Simulation summary

| formula | symmetry | system | lab value | functional | remark | result |
|---|---|---|---|---|---|---|
| In2AlGaO6 | R3 | - | - | GGA-PBE | doubtful | reciprocal of the direction-averaged inverse hole effective mass 2.019 m0 |
| WTiO4 | Imm2 | - | - | GGA-PBEsol | - | lattice parameter a 3.998 Å; unit cell dimension b 6.545 Å; c 7.361 Å; D_calc 5.099 g cm⁻³; average nearest-neighbor distance ⟨d_NN⟩ 1.872 Å; smallest interatomic separation 1.831 Å |
| Au2Ag | - | slab cut parallel to the (0001) plane, approx. thickness: 14 Å, orientation: {111} (parent cubic basis), substitution: Li for outermost Au | - | GGA-PBEsol | - | DOS within ~0.2 eV of E_F 0.365 states/eV per atom |
| ordered WS0.25Se1.75 | No. 6 | bismuth substituting for selenium (BiSe) (site 6 of 7), 7.14% Bi doping | - | PBE+D3(BJ) | doubtful: the moment doesn't fit the electron count, so bands are partly filled on this k-mesh | total spin moment m_s of the cell 0.757 μ_B; max. atomic spin moment m_s 0.104 μ_B |
| NiSe | No. 129 | - | - | DFT-LDA | - | DOS within ~0.2 eV of E_F 1.043 states/eV per atom; average Fermi velocity 3.187 10⁵ m/s |
| B3PN2 | - | 2D form | - | DFT-LDA | - | average in-plane Young's modulus Y_2D 213.1 N/m |
| Mo4S4SeTe3 | P3m1 | - | - | r²SCAN0 | - | calculated max. energy gap near E_F 1.048 eV; calculated E_gap (HOMO-LUMO) 1.048 eV |
| K5CuSb2 | R-3m | Pb substituting for Cu, under +1.2% of biaxial strain in the (0001) plane (on the ordered crystal's own axes), 25% Pb | - | GGA-PBEsol | - | lattice parameter a 5.961 Å; c 28.06 Å; average nearest-neighbor distance at the 2-coordinate dopant site 2.944 Å; volumetric strain based on volume per atom 0.956 % |
| BaSrCuO3 | No. 44 | (010) surface plane, film thickness 6.0 Å | - | GGA-PBE | - | work function 2.9 eV |
| rhombohedral MoS2 | - | 2D form, 1 monolayer | MoS2 (2H monolayer, P63/mmc): ionisation energy 6.02 eV (monolayer, UPS) | PBE+rVV10L | - | IP 5.9 eV |
| NaSbO2 | No. 15 | (110) surface plane, film thickness 9.2 Å | - | GGA-PBEsol | - | IP 4.0 eV |
| ZrTiO4 | P21/m | - | ZrTiO4 (alloy, Pbcn): band gap 3.65 eV (diffuse reflectance at room temperature) | HSEsol | - | calculated lowest direct bandgap 5.139 eV |
| Sr2Ca2Al6O13 | No. 42 | - | - | GGA-PBEsol | - | formation energy per atom -3.1 eV/atom |
| Bi4Te3Se3 | R-3m | - | - | GFN1-xTB (tight binding) | - | shear modulus (VRH average) 10.39 GPa; E_VRH 28.74 GPa; single-crystal elastic constant C11 69.60 GPa; single-crystal elastic constant C12 33.11 GPa; single-crystal elastic constant C13 32.37 GPa; single-crystal elastic constant C33 44.07 GPa |
| LaNiZn | No. 189 | (10-10) surface plane, film thickness 18.5 Å | - | MACE-MPA-0 (machine-learned potential) | - | surface formation energy 1.0 J m⁻² |
| ordered Hf2.5Zr0.5N2 | No. 6 | - | - | r²SCAN | - | volume 14 Å³/atom |
| CdZnSSe | P3m1 | (11-20) surface, 6.1 Å film | Cd0.5Zn0.5S0.5Se0.5 (wurtzite, P63mc): band gap 2.43 eV (film, 300 K, optical transmission) | PBE0@PBE | - | calculated lowest direct bandgap 3.810 eV |
| BaPbSn2O6 | No. 121 | - | - | SevenNet-0 (machine-learned potential) | - | formation energy per atom -1.8 eV/atom |
| TiWAl4 | No. 38 | - | - | GGA-PBE | - | lattice parameter a 4.050 Å; unit cell dimension b 3.852 Å; c 11.96 Å |
| BN | No. 36 | silicon substituting for nitrogen (SiN), biaxial ε_∥ = +1.6% on (11-20), doping level 1/16 | - | GGA-PBE | - | total spin moment m_s of the cell 1 μ_B; max. atomic spin moment m_s 0.354 μ_B |
| ordered Ga0.2Al0.8Sb | No. 44 | (100) surface plane, film thickness 8.7 Å | - | TPSS | doubtful: it includes the strain energy of another functional's geometry | surface formation energy 0.5 J m⁻² |
| HfSnSe4 | - | 2D form | - | GGA-PBE | - | lattice parameter a 3.789 Å; unit cell dimension b 6.726 Å; average nearest-neighbor distance ⟨d_NN⟩ 2.705 Å; z_max − z_min of the atomic positions 3.177 Å; average distance between Se and its 3 nearest neighbours 2.725 Å |
| Pb3S2Se | No. 71 | - | - | GGA-PBEsol | - | formation energy per atom -0.5 eV/atom |
| ordered Mg0.2Hg0.8Te | No. 22 | - | - | GGA-PBE | - | calculated E_gap (HOMO-LUMO) 0.000 eV |